As₇In₂₄PdSe₄₈ in #1; HSE; calculated energy gap: 1.04 eV
A15 niobium-tin(321) slab; r²SCAN; E_surf: 2.13 J m-2
Ba₆CeO₈ in #225; r2SCAN+rVV10; shear modulus of elasticity: 38 GPa; Young's modulus (Y): 99 GPa
HgMg₂₄Ni₃O₃₂Zn₄ in #139; r2SCAN+U; ΔH_f: -2.59 eV/atom
Ag₂Se₄SiZn in #7; r2SCAN+rVV10; bulk modulus B: 60 GPa
Co₁₃Pt₃(202̄1) slab in #187; r²SCAN; E_surf: 2.26 J m-2
AuGa₄Pd₃(101̄1) slab in #146; r²SCAN; E_surf: 1.02 J m-2
B₄CEr₂(112) slab in #71; r²SCAN; E_surf: 1.66 J m-2
Sc2Cu2In in P4/mbm; r²SCAN; bulk modulus B: 93 GPa
BeMgSe₂ in #122; HSE; calculated direct band gap: 3.65 eV; calculated band gap with SOC: 3.52 eV; crystallographic density D_x: 3.72 g cm⁻³; decomposition energy (negative if stable): 45 meV/atom
pyrochlore gadolinium titanate; r²SCAN; net magnetization: 0.00 μB per atom
O₅Ti₂V(023) slab in #63; r²SCAN; E_surf: 0.95 J m-2
SrTeO₄ (strontium tellurate) in #60; PBE0; calculated direct band gap: 5.21 eV; crystallographic density D_x: 5.02 g cm⁻³; decomposition energy (negative if stable): -128 meV/atom
ZrCuGe in Pnma, (210) surface; the study of adsorption in HSE06 (starting from r2SCAN's structures); E_ads(H) from HSE06: -0.71 eV; OH adsorption energy (HSE06): -1.359 eV; ΔE_ads(H) − ΔE_ads(OH) (HSE06): 0.65 eV
ZrMn6Si6 in P6/mmm; r²SCAN; minimum anti-site pair energy: 2.23 eV
Cl₄Cs₂Mg in #139; r²SCAN; shear modulus of elasticity: 9 GPa; Young's modulus (Y): 23 GPa
B₃Ba₅FO₉ in #62; HSE; calculated direct band gap: 5.68 eV [expt.: optical gap 5.42 eV (orthorhombic, Sr5(BO3)3F type, single crystal, 80 K, optical absorption)]
AgCd₂GaS₄ in #121; the study of doping limits (r2SCAN, against HSE06's band edges); n-type doping limit below the CBM: 0.206 eV; E_pin(p-type) − E_VBM: 0.61 eV
Pt₂Sr₃(101̄1) slab in #148; r²SCAN; E_ads of CO (r2SCAN): -1.232 eV
kesterite Ag₂GeS₄Zn, face: (1 1 0); a search for surface states (r2SCAN); calculated part of the energy gap E_g taken up by surface states: 0.00 eV; calculated band gap narrowing due to occupied surface states: 0.00 eV; calculated energy depth to which empty surface states extend into the bandgap: 0.00 eV
GeSc₂Te₄ in #12; G0W0@r2SCAN (with r2SCAN's spin-orbit coupling added); calculated minimum direct band gap (G0W0+SOC): 1.27 eV; calculated ΔE_g (direct minus fundamental, SOC-corrected G0W0): 0.41 eV
C14 Laves phase Ag₂K; r²SCAN; bulk modulus B: 38 GPa
CaCu₂O₂ in #141; r²SCAN; crystallographic density D_x: 5.07 g cm⁻³; decomposition energy (negative if stable): 71 meV/atom; cohesive energy E_c: 4.65 eV/atom
Cu₂Sc₇Te₂ in #44; r2SCAN+rVV10 (remark: the magnetic order is undecided); largest local moment: 0.18 μB; spontaneous magnetization: 0.09 T; spin polarization ratio at the Fermi energy (absolute value): 18 %; magnetic energy difference ΔE = E_other − E_FM (lowest-energy other order): 1 meV per magnetic atom